Computed values

compound & symmetry & case & experimental value & functional & result \\
\hline
MoSeTe & P-3m1, No. 164 & - & - & rev-vdW-DF2 & lattice parameter along the a axis 3.421 Å; length of lattice vector c 13.62 Å; mass density 7.281 g/cm³; average nearest-neighbor distance 2.607 Å; min. Mo–1NN distance 2.550 Å; maximum first-shell Mo–neighbour separation r_max 2.721 Å \\
In2SbBi & P4mm, No. 99 & biaxially strained by +2.4% in the (110) plane & - & PBE+D3(BJ) & lattice parameter along the a axis 4.897 Å; length of lattice vector c 4.895 Å; mass density 7.935 g/cm³; average nearest-neighbor distance 3.081 Å; min. In–1NN distance 3.067 Å; maximum first-shell In–neighbour separation r_max 3.910 Å \\
Pb2ZrTiO6 & I4mm & +0.8% uniaxial strain along [001] & - & GGA-PBEsol & lattice parameter along the a axis 5.658 Å; length of lattice vector c 8.362 Å; mass density 8.059 g/cm³; average nearest-neighbor distance 2.048 Å; min. Pb–1NN distance 2.540 Å; maximum first-shell Pb–neighbour separation r_max 2.872 Å \\
LiAuO & Fddd & - & - & GGA-PBE & lattice parameter along the a axis 7.573 Å; unit-cell parameter b 8.597 Å; length of lattice vector c 9.811 Å; mass density 9.147 g/cm³; average nearest-neighbor distance 2.010 Å; min. Au–1NN distance 2.098 Å \\
Li2BiSbO6 & P4/m & at 9 GPa & - & GGA-PBE & lattice parameter along the a axis 5.409 Å; length of lattice vector c 3.985 Å; mass density 6.276 g/cm³; average nearest-neighbor distance 2.052 Å; min. Li–1NN distance 2.343 Å; maximum first-shell Li–neighbour separation r_max 2.343 Å \\
Ba2SrTi3O9 & Pm & - & - & GGA-PBEsol & lattice parameter along the a axis 3.969 Å; unit-cell parameter b 3.931 Å; length of lattice vector c 11.90 Å; mass density 5.812 g/cm³; average nearest-neighbor distance 2.061 Å; lattice angle β of the conventional cell 90.17 degrees \\
W3N8 & Cmmm & -0.5% biaxial strain in the (100) plane & - & GGA-PBE & lattice parameter along the a axis 6.685 Å; unit-cell parameter b 10.36 Å; length of lattice vector c 3.883 Å; mass density 8.197 g/cm³; average nearest-neighbor distance 1.961 Å; min. W–1NN distance 1.942 Å \\
Cs2NaAuCl6 & I4/mmm, No. 139 & under 6 GPa pressure & - & GGA-PBE & lattice parameter along the a axis 6.894 Å; length of lattice vector c 10.75 Å; mass density 4.541 g/cm³; average nearest-neighbor distance 2.587 Å; min. Cs–1NN distance 3.452 Å; maximum first-shell Cs–neighbour separation r_max 3.630 Å \\
LiSbTe2 & R-3m, No. 166 & - & - & GGA-PBE & lattice parameter along the a axis 4.341 Å; length of lattice vector c 21.14 Å; mass density 5.541 g/cm³; average nearest-neighbor distance 3.048 Å; min. Sb–1NN distance 3.097 Å; maximum first-shell Sb–neighbour separation r_max 3.097 Å \\
CdZn4Te5 & I-4m2, No. 119 & biaxially strained by +1.5% in the (001) plane & - & GGA-PBE & lattice parameter along the a axis 4.497 Å; length of lattice vector c 30.86 Å; mass density 5.385 g/cm³; average nearest-neighbor distance 2.712 Å; min. Te–1NN distance 2.694 Å; maximum first-shell Te–neighbour separation r_max 2.845 Å \\
In2PBr & Pmn21, No. 31 & +3% strain applied along the [100] axis & - & PBE+D3(BJ) & lattice parameter along the a axis 3.973 Å; unit-cell parameter b 11.16 Å; length of lattice vector c 5.392 Å; mass density 4.729 g/cm³; average nearest-neighbor distance 2.670 Å; min. Br–1NN distance 2.775 Å \\
Gd7Fe4InGe12 & P4/m, No. 83 & - & - & PBE+U & lattice parameter along the a axis 10.53 Å; length of lattice vector c 4.268 Å \\
FeCo2 & C2/m & -1.5% uniaxial strain along [001] & - & GGA-PBEsol & lattice parameter along the a axis 10.93 Å; unit-cell parameter b 2.463 Å; length of lattice vector c 4.853 Å; mass density 9.067 g/cm³; average nearest-neighbor distance 2.402 Å; min. Co–1NN distance 2.372 Å \\
M-type LuTaO4 & C2/c, No. 15 & biaxially strained by -1.5% in the (010) plane & unstrained LuTaO4 (phase not stated): density = 9.75 g/cm³ & GGA-PBE & lattice parameter along the a axis 6.836 Å; unit-cell parameter b 11.01 Å; length of lattice vector c 4.974 Å; mass density 9.881 g/cm³; average nearest-neighbor distance 1.957 Å; min. Lu–1NN distance 2.214 Å \\
Cd3STe2 & Cm, No. 8 & biaxially strained by -2.4% in the (001) plane & - & r²SCAN & lattice parameter along the a axis 18.96 Å; unit-cell parameter b 4.375 Å; length of lattice vector c 9.192 Å; mass density 5.589 g/cm³; average nearest-neighbor distance 2.652 Å; min. S–1NN distance 2.542 Å \\
2H β-GaSe & - & - & a = 3.75, c = 15.92 Å (diffraction), density = 5.03 g/cm³ (hexagonal) & r²SCAN+D3(BJ) & lattice parameter along the a axis 3.753 Å; length of lattice vector c 16.06 Å; mass density 5.041 g/cm³; average nearest-neighbor distance 2.443 Å \\
Dy3NiAlS7 & P63, No. 173 & - & - & GGA-PBE & lattice parameter along the a axis 9.541 Å; length of lattice vector c 6.164 Å \\
HfSSe & C2/m, No. 12 & under 4.5 GPa pressure & - & PBE+D3(BJ) & lattice parameter along the a axis 12.84 Å; unit-cell parameter b 3.580 Å; length of lattice vector c 6.192 Å; mass density 7.658 g/cm³; average nearest-neighbor distance 2.553 Å; min. Hf–1NN distance 2.515 Å \\
hcp Re & P63/mmc, No. 194 & - & a = 2.761, c = 4.458 Å (hcp, X-ray diffraction), density = 21.02 g/cm³ (given as specific gravity) & GGA-PBEsol & lattice parameter along the a axis 2.750 Å; length of lattice vector c 4.445 Å; mass density 21.24 g/cm³; average nearest-neighbor distance 2.731 Å \\
ZrTi2PdSi4 & Pm & - & - & GGA-PBEsol & lattice parameter along the a axis 4.950 Å; unit-cell parameter b 3.670 Å; length of lattice vector c 6.801 Å; mass density 5.454 g/cm³; average nearest-neighbor distance 2.473 Å; lattice angle β of the conventional cell 90.69 degrees \\
GaAlAsP & Pmm2, No. 25 & under 3 GPa pressure & - & GGA-PBEsol & lattice parameter along the a axis 3.886 Å; unit-cell parameter b 3.889 Å; length of lattice vector c 5.493 Å; mass density 4.052 g/cm³; average nearest-neighbor distance 2.366 Å; min. P–1NN distance 2.351 Å \\
Cd3InGaO6 & R3m, No. 160 & under 10 GPa pressure & - & GGA-PBEsol & lattice parameter along the a axis 3.382 Å; length of lattice vector c 44.40 Å; mass density 6.999 g/cm³; average nearest-neighbor distance 2.090 Å; average distance from the Ga site to its 6 nearest neighbors 2.123 Å \\
ScGaAl2N4 & Cm & at 10 GPa & - & GGA-PBE & lattice parameter along the a axis 11.63 Å; unit-cell parameter b 3.190 Å; length of lattice vector c 5.526 Å; mass density 4.134 g/cm³; average nearest-neighbor distance 1.902 Å; min. Al–1NN distance 1.858 Å \\
Ta2InSnS4 & P-6m2 & +0.75% uniaxial strain along [0001] & - & GGA-PBEsol & lattice parameter along the a axis 3.283 Å; length of lattice vector c 35.18 Å; mass density 7.320 g/cm³; average nearest-neighbor distance 2.548 Å; min. Sn–1NN distance 2.796 Å; maximum first-shell Sn–neighbour separation r_max 2.825 Å \\